Calculated properties

Q: What does hybrid DFT (HSE06) give for Li_Sn in rutile SnO2 (P4_2/mnm) (substituted fraction x = 1/8) (remark: doubtful)?
A: The calculated widest gap in the density of states around EF is 1.363 eV, the net μ_spin per cell is 3 Bohr magnetons and the maximum local spin moment is 0.422 Bohr magnetons.
As measured, SnO2 (P42/mnm) has a band gap of 3.6 eV (n-type).

Task: estimate the DFT (LDA) result for Hg2Zn5Se2Te5 (P1).
Answer: calculated widest gap in the density of states around EF 0.213 eV and calculated energy gap between occupied and unoccupied states 0.213 eV

Task: estimate the DFT (PBEsol) result for W substituting for V in scheelite-type YVO4 (I41/a) (1 in 4).
Answer: calculated widest gap in the density of states around EF 2.839 eV and calculated energy gap between occupied and unoccupied states 0.000 eV
Experimentally, undoped YVO4 (I41/amd) has a band gap of 3.7 eV (host lattice of activated phosphor).

Task: estimate the AM05 result for Ca_i^0 in Ca4Sb2S (I-42d) (28-site supercell).
Answer: calculated widest gap in the density of states around EF 1.044 eV and calculated energy gap between occupied and unoccupied states 0.000 eV

Task: estimate the HISS result for stannite Cu2HgSnSe4.
Answer: calculated widest gap in the density of states around EF 0.812 eV and calculated energy gap between occupied and unoccupied states 0.812 eV
Experimentally, it has a band gap of 0.17 eV (stannite, 300 K, direct).

Q: What does hybrid DFT (HSE06) give for V_Ta^0 (next to 1 Ni and 3 Ru) in Ta2RuNiSi2 (R3m) (24-site supercell)?
A: The calculated widest gap in the density of states around EF is 0.305 eV, the calculated energy gap between occupied and unoccupied states is 0.189 eV, the net μ_spin per cell is 1 Bohr magnetons and the maximum local spin moment is 0.238 Bohr magnetons.

Task: estimate the TPSSh result for Pt substituting for Ir in RhIrB2O6 (R-3) (1 in 4).
Answer: calculated widest gap in the density of states around EF 1.036 eV, calculated energy gap between occupied and unoccupied states 0.000 eV, net μ_spin per cell 1 Bohr magnetons and maximum local spin moment 0.546 Bohr magnetons

Q: What does DFT (r2SCAN) give for Mo_Mg in chalcopyrite MgSiAs2 (I-42d) (substituted fraction x = 1/10)?
A: The calculated widest gap in the density of states around EF is 0.691 eV and the calculated energy gap between occupied and unoccupied states is 0.691 eV.
When undoped MgSiAs2 (I-42d) is measured, the band gap is 1.83 eV.

Q: What does hybrid DFT (HSE06) give for Ca_Ba (9-fold site) in Ba4Zr3O10 (I4/mmm) (substituted fraction x = 1/8)?
A: The calculated widest gap in the density of states around EF is 4.717 eV and the calculated energy gap between occupied and unoccupied states is 4.717 eV.

Task: estimate the TASK result for In4Ga4Se7Te (P1).
Answer: calculated widest gap in the density of states around EF 0.970 eV and calculated energy gap between occupied and unoccupied states 0.970 eV

Q: What does B3LYP give for In2AlBP4 (Amm2)?
A: The calculated widest gap in the density of states around EF is 1.409 eV and the calculated energy gap between occupied and unoccupied states is 1.409 eV.

Task: estimate the mBJ result for Li2BeSiTe4 (I-4).
Answer: calculated widest gap in the density of states around EF 1.967 eV and calculated energy gap between occupied and unoccupied states 1.967 eV